First-principles data

Mo at the vanadium position (Mo(V)) in ScAgV2O7 (space group C2, #5) (substitution level 1/6) was studied in DD-RSH-CAM (remark: doubtful), where its calculated widest band gap in the vicinity of the Fermi level equals 3.105 eV.

A neutral O vacancy (site 4 of 4) in YTiSi2O7 (space group C2) (33-atom cell) was studied in r2SCAN0, where its calculated widest band gap in the vicinity of the Fermi level equals 4.213 eV, its calculated ε(lowest unoccupied) − ε(highest occupied) equals 4.213 eV, its M_tot per cell equals 3 μB and its highest spin moment of any atom equals 0.794 μB.

Within HSE, In7GaAs6Sb2 (space group Pm, #6) is found to have a calculated widest band gap in the vicinity of the Fermi level of 0.206 eV and a calculated ε(lowest unoccupied) − ε(highest occupied) of 0.206 eV.

A neutral missing Pb atom (VPb) (11-fold site) in Pb4F7I (space group Cmcm, #63) (periodic cell with 24 atoms) was studied in DD-PBE0 (remark: doubtful: the cell's symmetry or starting geometry may have kept it from a lower structure), where its calculated widest band gap in the vicinity of the Fermi level equals 2.327 eV and its calculated ε(lowest unoccupied) − ε(highest occupied) equals 2.172 eV.

A neutral missing S atom (VS) (site 2 of 3) in WMo3S6Se2 (space group Imm2, #44) (periodic cell with 24 atoms) was studied in GW (G0W0 from r2SCAN), where its calculated widest band gap in the vicinity of the Fermi level equals 1.030 eV and its calculated ε(lowest unoccupied) − ε(highest occupied) equals 1.030 eV.

Within HSE, a neutral Ti vacancy in La2Ti2O7 (space group C2/m) (33-atom cell) is found to have a calculated widest band gap in the vicinity of the Fermi level of 3.642 eV and a calculated ε(lowest unoccupied) − ε(highest occupied) of 3.642 eV. In the lab, undoped La2Ti2O7 (monoclinic perovskite, P21) shows a band gap of 3.8 eV.

Within HSE, a neutral Zn-on-S antisite in Zn4SSe3 (space group P3m1) (32-atom cell) is found to have a calculated widest band gap in the vicinity of the Fermi level of 1.133 eV.

MgAuCuO4 (space group Imma, #74) was studied in HSE12 (remark: doubtful), where its calculated widest band gap in the vicinity of the Fermi level equals 1.955 eV.

Within DD-RSH-CAM, Ba3Zr2PbO9 (space group P-3m1) is found to have a calculated widest band gap in the vicinity of the Fermi level of 5.630 eV and a calculated ε(lowest unoccupied) − ε(highest occupied) of 5.630 eV.

SrCaMo2O8 (space group I-4m2, #119) was studied in r²SCAN, where its calculated widest band gap in the vicinity of the Fermi level equals 4.282 eV and its calculated ε(lowest unoccupied) − ε(highest occupied) equals 4.282 eV.

La2YLuO6 (space group P21/c) was studied in HSE, where its calculated widest band gap in the vicinity of the Fermi level equals 6.369 eV and its calculated ε(lowest unoccupied) − ε(highest occupied) equals 6.369 eV.

Within GGA-PBEsol, Ca at the K position (CaK) in KNbO3 (space group P4mm, #99) (12.5% Ca doping) is found to have a calculated widest band gap in the vicinity of the Fermi level of 1.693 eV and a calculated ε(lowest unoccupied) − ε(highest occupied) of 0.000 eV.

Within PBE0-1/3, a neutral missing Sn atom (VSn) (6-fold site) in SnCl2 (space group C2/m, #12) (periodic cell with 27 atoms) (remark: doubtful) is found to have a calculated widest band gap in the vicinity of the Fermi level of 3.306 eV. As measured, undoped SnCl2 (Pnma) has a band gap of 3.9 eV (300 K, diffuse reflectance).

Sn at the Ru position (SnRu) in BiRuF6 (space group R-3, #148) (substitution level 1/4) was studied in HSE, where its calculated widest band gap in the vicinity of the Fermi level equals 1.518 eV, its calculated ε(lowest unoccupied) − ε(highest occupied) equals 0.000 eV, its M_tot per cell equals 2 μB and its highest spin moment of any atom equals 0.595 μB.

Cu2HgSnS4 (space group I-42m) was studied in HSE, where its calculated widest band gap in the vicinity of the Fermi level equals 0.693 eV and its calculated ε(lowest unoccupied) − ε(highest occupied) equals 0.693 eV. As measured, it has a band gap of 0.83 eV (powder, UV/Vis/NIR diffuse reflectance).

Na2Al2SSe3 (space group C2, #5) was studied in r2SCAN+D3(BJ), where its calculated widest band gap in the vicinity of the Fermi level equals 3.508 eV and its calculated ε(lowest unoccupied) − ε(highest occupied) equals 3.508 eV.